Calculated properties

formula  space group  system  functional  remark  result  experiment
Sn2Si4C5Ge  P3m1  -1.5% biaxial strain in the (0001) plane  PET-OMat-S (machine-learned potential)  -  volume 13.7 Å³/atom  -
monoclinic Co₂SbAsS₂  P2₁, no. 4  +0.8% (001) biaxial strain  PET-MAD-S 1.6 (machine-learned potential)  -  volume 15.7 Å³/atom  -
tetragonal Li₄PbSe₂I₂  P4/mmm, no. 123  -  PET-MAD-S 1.6 (machine-learned potential)  -  elastic constant C44 11.23 GPa; Poisson's ratio (Hill average) 0.288; longitudinal speed of sound in a polycrystal 3.080 km/s; transverse speed of sound in a polycrystal 1.680 km/s; elastic Debye temperature 184.2 K  -
cubic SrTiO₃  -  under 3 GPa pressure  GW (G0W0@PBE)  -  calculated smallest direct gap 3.703 eV  SrTiO3 (cubic perovskite, Pm-3m) at ambient pressure: smallest direct gap 3.77 eV (single crystal, 300 K, spectroscopic ellipsometry)
hexagonal Na₄CaCS  P6̄m2, no. 187  under +3% shear between [112̄0] and [0001]  PBE  -  calculated band gap 0.00 eV  -
rhombohedral Ca₄ZnO₅  R3̄m, no. 166  -  rigid-ion Morse (force field)  -  lowest optical phonon at the zone centre (negative if imaginary) 44.96 cm⁻¹  -
trigonal WSeS  P3̄m1, no. 164  under uniaxial strain of +2.4% in the [11̄00] direction  GFN1-xTB (tight binding)  -  electron effective mass 0.55 m_e  -
rhombohedral YTiO₃  R3̄c, no. 167  -  PBEsol  -  formation energy -3.28 eV/atom  -
orthorhombic Sr₂ZrTiO₆  Pmm2, no. 25  -  vdW-DF-C09  -  volume 13.1 Å³/atom  -
Zr2AlN  P63/mmc  -  PBEsol  -  formation energy -1.21 eV/atom  -
orthorhombic BaSnZr₂O₆  Pmm2, no. 25  -  HSE06@PBE  -  calculated smallest direct gap 4.209 eV  -
monoclinic Mg₄HfTiO₈  C2/m, no. 12  -  r²SCAN+rVV10  doubtful  electron effective mass 1.98 m_e  -
Al7As4Sb3  R3m  -1.5% biaxial strain in the (0001) plane  PBE  -  lattice constant a 4.142 Å; lattice constant c 72.77 Å; density 3.933 g/cm³; mean distance to the nearest neighbour 2.525 Å; shortest distance from Al to its first shell of neighbours 2.482 Å; longest distance from Al to its first shell of neighbours 2.684 Å  -
TaCo  P-6m2  -  PBEsol  -  density 14.11 g/cm³; mean distance to the nearest neighbour 2.617 Å; lattice constant a 2.822 Å; lattice constant c 4.095 Å; mean distance from the Ta site to its 6 nearest neighbours 2.617 Å  -
hexagonal BN  P6₃/mmc, no. 194  +0.5% (0001) biaxial strain  rVV10  -  volume 9.3 Å³/atom  unstrained BN (P63/mmc): volume 9.04 Å³/atom (diffraction)
tetragonal SnCdS₂  P4/mmm, no. 123  -  PET-OMAD-S (machine-learned potential)  without LO-TO splitting  highest zone-center phonon 195 cm-1  -